Computed values

- ErFe8Al4 (I4/mmm, No. 139): r2SCAN heat of formation -0.18 eV/atom
- LaNi2B2 (I4/mmm): r2SCAN heat of formation -0.40 eV/atom
- Ce2Zn (C2/c, No. 15): r2SCAN heat of formation -0.16 eV/atom
- RhPt7 (Fm-3m, No. 225): r2SCAN heat of formation 0.00 eV/atom
- Hg2InBi5 (Cm, No. 8): r²SCAN+rVV10 heat of formation 0.11 eV/atom
- Ta5Ga3 (I4/mcm, No. 140): r2SCAN heat of formation -0.33 eV/atom; vs experimental value: formation enthalpy = -226.4 kJ/mol (powder, direct synthesis calorimetry at 1373 K)
- YSeS (Immm, No. 71): r2SCAN heat of formation -1.94 eV/atom
- Mg2MnNb2O8 (C2/c, No. 15): HSE06 heat of formation -2.70 eV/atom
- MoMn3B4 (Pm, No. 6): r2SCAN heat of formation -0.45 eV/atom
- GeSi7 (P-43m): r2SCAN heat of formation 0.01 eV/atom
- ScNi3As2 (C2/m, No. 12): r2SCAN heat of formation -0.69 eV/atom
- Mg2MnWO6 (R3, No. 146): r²SCAN+U heat of formation -2.56 eV/atom
- GeSb3Se6 (R3, No. 146): r2SCAN heat of formation -0.19 eV/atom
- Pr3P2 (C2/m, No. 12): r²SCAN+D4 heat of formation -1.38 eV/atom
- Pt5GaSi (P4/mmm, No. 123): r2SCAN heat of formation -0.58 eV/atom
- Ag8Hg3Ge4OsTe8S8 (P1, No. 1): r²SCANh heat of formation -0.14 eV/atom
- Bi17In7O36 (P1, No. 1), no spin: r²SCANh heat of formation -1.35 eV/atom
- Sr3Al3N5 (P-1): r²SCAN+rVV10 heat of formation -1.35 eV/atom
- GaSnSbO6 (P4_2nm, No. 102): r2SCAN heat of formation -1.83 eV/atom
- TaBSe (R-3m, No. 166): r²SCAN+rVV10 heat of formation -0.88 eV/atom
- Sc2TiN3 (C2/m, No. 12): r2SCAN heat of formation -2.10 eV/atom
- NaCu5Br12 (P-1): r²SCAN+rVV10 heat of formation -0.52 eV/atom
- ZnAl4As4Se (R3m, No. 160): r2SCAN heat of formation -0.67 eV/atom
- RaCa6O(PO4)4 (R-3m): r2SCAN heat of formation -3.17 eV/atom